First-principles data

Formula	Space group	experimental value	Theory	Cell volume per atom [Å³ per atom]
HfMoCN	P3m1	-	MACE-MPA-0 (machine-learned potential)	11.3
Zn4S3O	P-43m	-	MACE-MPA-0 (machine-learned potential)	17.9
B3 aluminum arsenide	-	volume 22.67 Å³/atom (diffraction)	GGA-PBEsol	23.0
SnSi2Ge3	Imm2	-	GGA-PBE	24.5
YMn2GeC	Cmcm	-	GGA-PBEsol	13.7
rock-salt magnesium selenide	-	-	r2SCAN meta-GGA	20.4
L12 LaPb3	-	volume 29.52 Å³/atom (diffraction)	PET-OMat-S (machine-learned potential)	30.9
Ba4ZrO6	R-3c	-	GGA-PBEsol	18.0
AgAuCd2Sb2	R3m	-	MACE-MPA-0 (machine-learned potential)	24.7
CoPtNi2Si4	Pm	-	GGA-PBEsol	12.5
HfGe2SiO8	Pm	-	MACE-MPA-0 (machine-learned potential)	10.0
Cu3Sn	P63/mmc	Cu3Sn (Cmcm): volume 14.29 Å³/atom (293 K, diffraction)	MACE-MPA-0 (machine-learned potential)	14.5